{"formula": "ordered TiAgCuAl0.25Ga0.75", "sg": "#215", "xc": "DFT (PBEsol)", "energy of formation [eV per atom]": -0.14}
{"formula": "Co9MnV2", "sg": "#123", "xc": "MACE-MPA-0 (machine-learned potential)", "energy of formation [eV per atom]": -0.10}
{"formula": "Bi3InSb2Te9", "sg": "#8", "xc": "SevenNet-0+D3(BJ) (machine-learned potential)", "energy of formation [eV per atom]": -0.23}
{"formula": "ordered In0.5GaAl0.5NP", "sg": "#6", "xc": "DFT (PBEsol)", "energy of formation [eV per atom]": -0.30}
{"formula": "Ga2GeSe", "sg": "#122", "xc": "mBEEF", "energy of formation [eV per atom]": -0.28}
{"formula": "BaGa4Mg", "sg": "#191", "xc": "SOGGA11", "energy of formation [eV per atom]": -0.39}
{"formula": "Ag2O6PTa", "sg": "#12", "xc": "DFT (PBEsol)", "energy of formation [eV per atom]": -1.84}
{"formula": "P2S3SbY6", "sg": "#12", "xc": "HSE06 hybrid DFT", "energy of formation [eV per atom]": -1.97}
{"formula": "ordered Sc0.4Ga0.2Al0.4N", "sg": "#166", "xc": "DFT (PBEsol)", "energy of formation [eV per atom]": -1.33}
{"formula": "Nb3C2", "sg": "P4/mbm", "xc": "PET-MAD-S 1.6 (machine-learned potential)", "energy of formation [eV per atom]": -0.33}
{"formula": "MnFe2Ni3", "sg": "P4/mmm", "xc": "r2SCAN meta-GGA", "remark": "doubtful: it includes the strain energy of another functional's geometry", "energy of formation [eV per atom]": -0.05}
{"formula": "NbSe4Ti", "sg": "#12", "xc": "r2SCAN meta-GGA", "remark": "doubtful: it includes the strain energy of another functional's geometry", "energy of formation [eV per atom]": -0.87}
{"formula": "GaIrZr4", "sg": "#97", "xc": "PET-OMAD-S (machine-learned potential)", "energy of formation [eV per atom]": -0.54}
{"formula": "La2Pd6B", "sg": "R-3m", "xc": "r2SCAN+SOC", "remark": "doubtful: it includes the strain energy of another functional's geometry", "energy of formation [eV per atom]": -0.77}
{"formula": "Cd3Hg2S2Te3", "sg": "R3m", "xc": "DFT (PBEsol)", "energy of formation [eV per atom]": -0.32}
{"formula": "Ga7Te10", "sg": "#155", "experimental value": "formation enthalpy = -958 kJ/mol (relying on a tabulated enthalpy of Ga₂Te₃, at 298 K, by the electromotive force method)", "xc": "r2SCAN+SOC", "remark": "doubtful: it includes the strain energy of another functional's geometry", "energy of formation [eV per atom]": -0.40}
{"formula": "MoSeTe", "sg": "#58", "case": "nanosheet, 1 layer", "xc": "r2SCAN+D3(BJ)", "energy of formation [eV per atom]": -0.42}
{"formula": "PdCuAu3", "sg": "Cm", "xc": "DFT-LDA", "remark": "doubtful: it includes the strain energy of another functional's geometry", "energy of formation [eV per atom]": -0.04}
{"formula": "AlNNbTi", "sg": "#187", "xc": "SevenNet-l3i5 (machine-learned potential)", "energy of formation [eV per atom]": -1.01}
{"formula": "CuS3SnY", "sg": "#40", "xc": "optB88-vdW", "energy of formation [eV per atom]": -1.26}
{"formula": "AlLaMgNi", "sg": "#36", "xc": "DFT (PBEsol)", "energy of formation [eV per atom]": -0.40}
{"formula": "Zr4Ir4Cu4AlGa3", "sg": "P-43m", "xc": "MACE-MPA-0 (machine-learned potential)", "energy of formation [eV per atom]": -0.54}
{"formula": "SnTe2", "sg": "#166", "xc": "HSE06+D3(BJ)", "remark": "doubtful: it includes the strain energy of another functional's geometry", "energy of formation [eV per atom]": -0.11}
{"formula": "Cd4Hg3S6Se", "sg": "#8", "xc": "HSE06 hybrid DFT", "remark": "doubtful: it includes the strain energy of another functional's geometry", "energy of formation [eV per atom]": -0.52}